First-principles data

Within DFT (PBEsol), AlCo2Ge2 [P-3m1, #164] (+2% biaxial strain in the (0001) plane) is found to have a volume of 14 Å³/atom. Within r2SCAN meta-GGA, As4CdGe2Zn [I-4, #82] is found to have a volume of 24 Å³/atom. Within PET-OMAD-S (machine-learned potential), BiInTi6 [Pm-3, #200] is found to have a volume of 18 Å³/atom. Within DFT-LDA, PdPtSr2 [Fm-3m, #225] is found to have a volume of 23 Å³/atom. HgZn3S3Te [R3m] (-0.8% uniaxial strain along [1-100]) was studied in Stillinger-Weber (force field), where its volume equals 23 Å³/atom. CF2In2 [P-3m1, #164] was studied in DFT-LDA, where its volume equals 13 Å³/atom. Within PET-MAD-S 1.6 (machine-learned potential), NiAs-type ScTe (-1.5% uniaxial strain along [11-20]) is found to have a volume of 26 Å³/atom. Al2CuGaLa [I4mm, #107] (+1.5% biaxial strain in the (001) plane) was studied in DFT-LDA, where its volume equals 19 Å³/atom. Within DFT (PBEsol), In3AlAs2Bi2 [P3m1] is found to have a volume of 31 Å³/atom. Within r2SCAN meta-GGA, Rb2ScSe4Y [P2/m, #10] is found to have a volume of 29 Å³/atom. Within PET-OMAD-S (machine-learned potential), AsCdGe2MgP3 [P1, #1] (+3% uniaxial strain along [010]) is found to have a volume of 23 Å³/atom. Within DFT (PBEsol), AuMgRbS2 [Cmme, #67] is found to have a volume of 25 Å³/atom. Within PBEsol+D3(BJ), C2GeSi [P-4m2, #115] (+1.2% biaxial strain in the (001) plane) is found to have a volume of 11 Å³/atom. CsLiO2Zn [P3m1, #156] was studied in DFT (PBEsol), where its volume equals 14 Å³/atom. Within HSE06 hybrid DFT, Pd (-0.8% biaxial strain in the (110) plane) is found to have a volume of 15 Å³/atom. As measured, unstrained Pd (Fm-3m) has a volume of 14.75 Å³/atom (diffraction). Within r2SCAN meta-GGA, Ca3InO [Pm-3m, #221] is found to have a volume of 23 Å³/atom.